According to DFT-PBEsol, Pt2Al3 in P-3m1 has a mean atomic volume of 16 A^3/atom.
According to DFT (LDA), brucite (MgH2O2) has a mean atomic volume of 7 A^3/atom. In the lab, it shows a volume of 8.20 Å³/atom (diffraction).
According to EAM (force field), sodium in Im-3m (+1% biaxial strain in the (110) plane) has a mean atomic volume of 40 A^3/atom. In experiments on unstrained Na (Im-3m), the volume is 39.49 Å³/atom (293 K, diffraction).
According to PET-OMAD-S (machine-learned potential), WGeSi in I4mm has a mean atomic volume of 14 A^3/atom.
At the PET-OMAD-S (machine-learned potential) level, AuCu3-type YIn3 in Pm-3m (at 6 GPa) shows a mean atomic volume of 22 A^3/atom. Measurements on YIn3 (Pm-3m) at ambient pressure find a volume of 24.33 Å³/atom (diffraction).
At the DFT (LDA) level, GaBAs2 in P-4m2 (-2.4% uniaxial strain along [110]) shows a mean atomic volume of 17 A^3/atom.
According to MACE-MPA-0 (machine-learned potential), rock-salt sodium bromide in Fm-3m has a mean atomic volume of 28 A^3/atom. Experimentally, NaBr (Fm-3m) has a volume of 26.65 Å³/atom (305 K, diffraction).
According to PET-OMat-S (machine-learned potential), rock-salt hafnium nitride in Fm-3m (at 20 GPa) has a mean atomic volume of 11 A^3/atom. Experiment gives HfN (Fm-3m) at ambient pressure a volume of 11.53 Å³/atom (diffraction).
According to DFT-PBEsol, Ti2RhCu in P4mm has a mean atomic volume of 14 A^3/atom.
At the PET-OMAD-S (machine-learned potential) level, L12 hafnium trialuminide in Pm-3m shows a mean atomic volume of 17 A^3/atom.
According to r2SCAN+rVV10, potassium fluoride in Fm-3m has a mean atomic volume of 18 A^3/atom. As measured, it has a volume of 19.11 Å³/atom (diffraction).
According to DFT (LDA), tetragonal thallium indium diselenide has a mean atomic volume of 26 A^3/atom. Experiment gives TlInSe2 (I4/mcm) a volume of 27.90 Å³/atom (diffraction).
At the PET-OMAD-S (machine-learned potential) level, niobium phosphide in I41md (at 3 GPa) shows a mean atomic volume of 15 A^3/atom.
According to DFT-PBEsol, HfC2 in P6/mmm has a mean atomic volume of 9 A^3/atom.
According to DFT-r2SCAN, bcc molybdenum (+0.8% biaxial strain in the (001) plane) has a mean atomic volume of 16 A^3/atom. When unstrained Mo (Im-3m) is measured, the volume is 15.57 Å³/atom (diffraction).
At the PET-OMAD-S (machine-learned potential) level, rock-salt strontium oxide in Fm-3m (at 6 GPa) shows a mean atomic volume of 16 A^3/atom. Experimentally, SrO (Fm-3m) at ambient pressure has a volume of 17.18 Å³/atom (diffraction).